First-principles data

- Li3Ga2 intermetallic (R-3m): r2SCAN+rVV10 volume per atom 14.8 Å³/atom [measured: volume = 15.30 Å³/atom (diffraction)]
- NaLaSe2 (sodium lanthanum selenide) (R-3m): a calculation of effective masses (r2SCAN on HSE06's structure, without spin-orbit coupling) hole effective mass in the lightest direction 0.94 mₑ, mh* along the heaviest direction 1.91 mₑ, vertical energy spacing from the valence band edge to the next band below 0.22 eV, minimum CB to CB+1 separation ΔE_min around the CBM 0.97 eV, smallest energy separation to the next band among states near the valence band maximum 0.00 eV, energy separation between the CBM and the opposite-spin conduction band edge 0.00 eV
- olivine-type GeMg2S4: DFT (r2SCAN) volume per atom 20.6 Å³/atom
- TaPdSi (Pnma): r2SCAN, from the Fermi surface mean plasma energy ħω_p 2.82 eV
- HgCl2 (R-3m): r2SCAN+rVV10 CBM effective mass 0.38 mₑ
- TiBeGe (titanium beryllium germanide) (P63/mmc): phonons alone in r2SCAN, at 300 K r2SCAN electron mean free path at 300 K 15.3 nm
- MgPt5As (P4/mmm): DFT (r2SCAN) volume per atom 15.9 Å³/atom
- ZnP2 (Pna21): DFT (r2SCAN) net spin moment 0.00 Bohr magnetons per atom
- BaCl4 (barium chloride) (I41/amd): r2SCAN+rVV10 calculated density 3.53 g/cm³, decomposition energy (negative if stable) 222 meV atom⁻¹, cohesion energy 3.17 eV/atom, total DOS at the Fermi energy 0.18 per eV per atom
- PbPd(CO3)2 (P-1): hybrid DFT (HSE06) theoretical direct band gap 3.78 eV
- Cs2WO4 (cesium tungsten oxide) (C2): DFT (r2SCAN) calculated density 3.90 g/cm³, cohesion energy 5.26 eV/atom
- AsSTh2 (R-3m): DFT (r2SCAN) bulk resistivity at room temperature 20.5 μΩ·cm
- BBiO3 (P21/c): hybrid DFT (HSE06) theoretical direct band gap 4.65 eV, theoretical fundamental gap including spin–orbit effects 3.78 eV, calculated density 6.68 g/cm³, decomposition energy (negative if stable) 6 meV atom⁻¹
- Ti17O24S10 (C2): DFT (r2SCAN) high-frequency dielectric constant ε∞ 7.43, min. optical phonon freq. 24 1/cm, highest optical phonon frequency for q → 0 including the nonanalytic term 1030 1/cm, largest principal Born effective charge of Ti 8.98 e, greatest of the three principal refractive indices 3.04
- NaIr2Si2 (I4/mmm): DFT (r2SCAN) calculated density 9.48 g/cm³, decomposition energy (negative if stable) -43 meV atom⁻¹, cohesion energy 5.60 eV/atom, total DOS at the Fermi energy 0.45 per eV per atom
- Sr2Ca3Ge3 (strontium calcium germanide) (I-42m): DFT (r2SCAN) formation energy per atom -0.70 eV/atom
- α-HfIN: r2SCAN+D4 formation energy per atom -1.69 eV/atom
- Hf6OsBi2 (P-62m): DFT (r2SCAN) Fermi velocity vF 4.03 10⁵ m/s
- TlSe-type STl: DFT (r2SCAN) calculated density 7.34 g/cm³, decomposition energy (negative if stable) 11 meV atom⁻¹, cohesion energy 2.84 eV/atom [measured: density = 7.61 g/cm³ (tetragonal)]
- cubic Na3Sb (Fm-3m): DFT (r2SCAN) high-frequency dielectric constant ε∞ 8.04, frequency of the lowest-lying optic mode at the zone centre 85 1/cm, highest optical phonon frequency for q → 0 including the nonanalytic term 176 1/cm, mean polar phonon frequency 86 1/cm
- BaCl2O4 (Imm2): HSE06, on the structure from r2SCAN ε∞ (HSE06) 2.64
- B2CaS4 (R-3): HSE06, of the electrons alone, at long wavelengths birefringence δ 0.395, index of refraction (n) 2.067
- Ca3SnS4 (calcium tin sulfide) (Pm-3m): r2SCAN+rVV10 electron density-of-states effective mass 0.67 mₑ, lightest principal electron mass 0.23 mₑ, maximum directional electron effective mass 0.23 mₑ, vertical energy gap from the conduction band edge to the next band up 0.00 eV, DOS effective mass md* for holes 0.02 mₑ, hole effective mass in the lightest direction 0.02 mₑ
- Cl2NbO (C2): the Bethe-Salpeter equation (on r2SCAN's bands) BSE binding energy of the lowest singlet exciton 0.808 eV, exciton singlet–triplet splitting 296.4 meV